TiGeO4 [Cmmm], at 5 GPa / CHGNet 0.3.0 (machine-learned potential) / volume: 10.0 Å^3/atom
Au₆GaAlF₁₂ [R3̄m, no. 166], at 10 gigapascals / HSE06@PBE / calculated band gap Eg: 1.35 eV
YScTa₂O₈ [C2, no. 5] / MACE-MPA-0 (machine-learned potential) / Hill-averaged shear modulus GH: 56.27 GPa / E_VRH: 150.7 GPa / Poisson's ratio (Voigt–Reuss–Hill average): 0.339 / polycrystalline longitudinal sound velocity: 5.672 km s⁻¹ / transverse sound velocity vt of the polycrystalline aggregate: 2.797 km s⁻¹ / Debye temperature from elastic constants: 408.4 K
LuSe [F4̄3m, no. 216] / PBEsol / volume: 29.3 Å^3/atom [experiment: LuSe (Fm-3m): volume 21.67 Å³/atom (diffraction)]